Computed values

Task: estimate the PBE+D3(BJ) result for trigonal CdMgTe₂ (P3m1, #156) ((0001)-plane biaxial strain: +1.6%).
Answer: reciprocal of the direction-averaged inverse hole effective mass 0.290 m₀, strain energy 3.261 meV/atom and ⟨σ∥⟩ (tension positive) 1.027 GPa

Task: estimate the PBEsol result for rhombohedral MgSiAs₂ (R3̄m, #166).
Answer: min. optical phonon freq. at Γ (imag. as negative) 115.8 cm^-1

Q: What does LDA give for normal spinel MgAl₂O₄ (remark: doubtful: it includes the strain energy of another functional's geometry)?
A: The E_f is -3.42 eV atom⁻¹.
Measurements on it find a formation enthalpy of -2299.9 kJ/mol (spinel).

Q: What does r2SCAN+D3(BJ) give for rhombohedral MoSTe (R3m, #160) (+2% strain applied along the [11̄00] axis)?
A: The volume per atom is 21.3 Å3/atom.

Task: estimate the HSE06 result for a sheet of Tl2Ga2SSe3.
Answer: computed lowest direct band-gap energy E_dir 1.708 eV

Q: What does r²SCAN give for PbAl2ZrO6 (P4/mmm)?
A: The E_f is -2.76 eV atom⁻¹.

Task: estimate the BLYP result for tetragonal CoPtAl₂ (P4/mmm, #123) (remark: doubtful: it includes the strain energy of another functional's geometry).
Answer: E_f -0.75 eV atom⁻¹

Task: estimate the PET-MAD-S 1.6 (machine-learned potential) result for Ni3S2 (R32).
Answer: volume per atom 13.1 Å3/atom
As measured, it has a volume of 13.50 Å³/atom (diffraction).